Within PET-OMAD-S+D3(BJ) (machine-learned potential), hexagonal MoSSe (space group P-6m2) (remark: without LO-TO splitting) is found to have a highest Γ-point phonon frequency of 452 cm^-1. Experimentally, MoSSe (P3m1) has a highest zone-centre phonon of 442 cm⁻¹ (film, 1 layer, 10 K, Raman).

Within GGA-PBEsol, tetragonal AlGa2P3 (space group I-4m2) (-1.5% biaxial strain parallel to (001)) (remark: without LO-TO splitting) is found to have a highest Γ-point phonon frequency of 456 cm^-1.